Calculated properties

Measurements on InSe (P-6m2) find a = 4.005, c = 16.64 Å (X-ray diffraction). With r²SCAN+rVV10, we obtain for epsilon-InSe (P-6m2) a lattice constant a of 4.019 Å and a lattice constant c of 16.84 Å.
Calculations on Ge substituting for Sb in Zr5Ga2Sb (Fmmm) (1 in 4) with r²SCAN yield a lattice constant a of 10.24 Å, a lattice constant b of 10.25 Å, a lattice constant c of 12.58 Å, a mean distance from the doped site to its 10 nearest neighbours of 2.973 Å and a change in volume per atom of -0.986 %.
Calculations on a substitutional Zr impurity at the Sc site in Sc$_3$PtGa$_2$Al$_3$ (P$\bar{6}$2m) (1 of 9 replaced) with r²SCAN yield a lattice constant a of 6.682 Å, a lattice constant c of 4.101 Å, a mean distance from the doped site to its 15 nearest neighbours of 3.135 Å and a change in volume per atom of -0.064 %.
With r²SCAN, we obtain for a substitutional Cr impurity at the Li site (site 1 of 2) in Föppl-structure lithium peroxide (1 of 36 replaced) a lattice constant a of 3.092 Å, a lattice constant c of 7.712 Å, a mean distance from the doped site to its 6 nearest neighbours of 1.940 Å and a change in volume per atom of 0.251 %.